Formula  Space group  Case  experiment  Functional  Theoretical minimum direct energy gap [eV]
InSb (indium monoantimonide)  -  (110) film, about 9 Å thick, with P for the outermost Sb  -  r2SCAN  0.664
rhombohedral perovskite cesium tribromogermanate  -  -  -  PBE  1.469
β-plumbous fluoride  -  (111)-oriented surface, 17.0 Å film  bulk PbF2 (cubic, Fm-3m): band gap = 5.0 eV  HSE06@PBE  5.651
3C-SiC  F-43m  (110) surface, 4.6 Å film, hydrogen-capped  bulk SiC (3C, F-43m): smallest direct gap = 6.0 eV (298 K)  HSE06@PBE  3.853
GeO4Sn  #18  (010)-oriented surface, 7.7 Å film  -  PBE+D3(BJ)  1.165
PbS (lead monosulfide)  -  (110) film, about 8 Å thick  -  rev-vdW-DF2  1.369
Sb3GaSe4Te2  Cm  -  -  LDA  0.490
TiSn3S7Se  Cm  sheet, 2 layers  -  PBE+D3(BJ)  0.521
AlGaInN3  #4  -  -  LDA  1.827
Si2CGe  Pmn21  (100) surface, 6.8 Å film  -  PBEsol  0.756
Cl2LiNa  #166  (11-20)-oriented surface, 5.6 Å film  -  PBEsol  4.372
2H β-gallium monoselenide  -  -  smallest direct gap = 1.97 eV (powder, diffuse reflectance)  HSE06@PBE  1.593
STeW  #186  sheet, 2 layers  -  HSEsol  1.042
α-quartz silicon(IV) oxide  #154  (0001)-oriented surface, 7.4 Å film  bulk SiO2 (P42/mnm): optical gap = 8.75 eV (single crystal, 290 K, optical absorption threshold)  HSE06@PBE  5.359
O4TiW  #44  (100)-oriented surface, 8.0 Å film  -  PBEsol  0.362
GeSe2Sn  #11  sheet, 2 layers  -  HSE06@PBE  1.323